Calculated properties

Crystal, Symmetry, System, Method, Remark, Result, experimental value
Ge3SSeTe, "P3m1, no. 156", -, DFT-PBEsol, -, elastic constant C13 30.01 GPa; elastic constant C33 56.76 GPa; elastic constant C44 34.79 GPa; Poisson's ratio (Hill average) 0.248; longitudinal speed of sound in a polycrystal 3.946 km/s; transverse speed of sound in a polycrystal 2.283 km/s, -
ordered W0.5Mo0.5S0.25Se1.75, "P3m1, no. 156", -1.6% biaxial strain in the (0001) plane, optB88-vdW, -, hole mass (harmonic mean over directions) 1.252 m_e, -
ordered W0.5Mo0.5S0.5Se1.5, "P3m1, no. 156", -, GFN1-xTB (tight binding), -, mean electron effective mass 0.84 m_e, -
ordered Sr0.5Ca0.5HfO3, "P4/mmm, no. 123", -, DFT-PBE, -, formation energy -3.29 eV/atom, -
ordered W0.5Mo0.5SeTe, "P3m1, no. 156", -1.6% uniaxial strain along [1-100], PBE+D3(BJ), -, lowest optical phonon at the zone centre (negative if imaginary) 29.02 cm⁻¹, -
Ga4Al2P5Sb, Cm, +1.6% biaxial strain in the (010) plane, DFT-PBEsol, -, longest distance from P to its first shell of neighbours 2.449 Å; strain normal to the (010) plane -0.850 %, -
ordered PbGe0.5Si2.5, "Cmm2, no. 35", +0.8% uniaxial strain along [001], PET-OMat-S (machine-learned potential), -, "energy relative to the unstrained cell 0.182 meV/atom; uniaxial stress, positive in tension 0.361 GPa", -
Ca3ZnO4, "Pm-3m, no. 221", -, DFT-PBEsol, -, lowest optical phonon at the zone centre (negative if imaginary) -165.2 cm⁻¹; birefringence (extraordinary less ordinary index) 0.000, -
YbO, Fm-3m, -, DFT-r2SCAN, without LO-TO splitting, highest zone-center phonon frequency 290 cm-1, -
ordered ScIn0.5Ga0.5O3, "R3, no. 146", -, MACE-MPA-0 (machine-learned potential), -, bulk modulus 162 GPa, -
ReRh, "P4/mmm, no. 123", -, DFT (LDA), -, density of states within about 0.2 eV of the Fermi level 0.963 states/eV per atom; mean Fermi velocity 5.074 10⁵ m/s, -
CdSc2SnO6, P-3m1, -, r²SCAN+D3(BJ), -, density 5.389 g/cm³; mean distance to the nearest neighbour 2.043 Å; lattice constant a 3.448 Å; lattice constant c 12.48 Å; mean distance from the Sc site to its 4 nearest neighbours 2.007 Å, -
HfZr2TiO8, C222, -1% uniaxial strain along [100], DFT-r2SCAN, -, lattice constant a 5.519 Å; lattice constant b 10.45 Å; lattice constant c 5.609 Å; density 5.512 g/cm³; mean distance to the nearest neighbour 2.009 Å; shortest distance from Hf to its first shell of neighbours 2.067 Å, -
Al3PAsSb, "P3m1, no. 156", -4.5% biaxial strain in the (0001) plane, DFT (LDA), -, volume 21.9 Å³/atom, -
HfMo2CN2, "P3m1, no. 156", -, DFT-r2SCAN, -, density 10.55 g/cm³; mean distance to the nearest neighbour 2.171 Å; lattice constant a 3.084 Å; lattice constant c 7.837 Å; mean distance from the Mo site to its 6 nearest neighbours 2.203 Å, -
Ta2O5 (tantalum pentoxide), "Pmm2, no. 25", -1.2% uniaxial strain along [010], DFT-PBEsol, -, longest distance from O to its first shell of neighbours 2.133 Å; mean transverse strain 0.254 %, -
h-boron nitride, "P6_3/mmc, no. 194", -0.8% uniaxial strain along [11-20], GFN1-xTB (tight binding), without LO-TO splitting, highest zone-center phonon frequency 1278 cm-1, "unstrained BN (hexagonal layered (h-BN), P63/mmc): highest zone-centre phonon = 1365 cm⁻¹ (powder, Raman spectroscopy)"
Hf3NbC4, "Pm-3m, no. 221", at 4 GPa, DFT-PBEsol, doubtful, density of states at the Fermi level 0.199 states/eV per atom, -
ordered ZnSn0.5Si0.25Ge0.25O3, "R3, no. 146", at 10 GPa, DFT-r2SCAN, -, hole mass (harmonic mean over directions) 2.369 m_e, -
scheelite thorium germanate, -, +1.5% biaxial strain in the (001) plane, r²SCAN+D3(BJ), -, mean electron effective mass 0.65 m_e, -
Ni9Pt2Mn, "P4/mmm, no. 123", -, DFT-r2SCAN, -, density of states within about 0.4 eV of the Fermi level 0.940 states/eV per atom; spin polarisation near the Fermi level -63.38 %; largest spin moment on one atom 3.700 μB, -
ordered WS0.5Se1.5, "P3m1, no. 156", -0.75% uniaxial strain along [1-100], PET-MAD-S 1.6+D3(BJ) (machine-learned potential), -, volume 19.9 Å³/atom, -
BaCo2Ge2O7, "Cmcm, no. 63", -, PBE+U, -, volume 15.7 Å³/atom, -
ZrPtSi, F-43m, -, DFT (LDA), -, volume 18.4 Å³/atom, "ZrPtSi (Pnma): volume = 16.17 Å³/atom (295 K, diffraction)"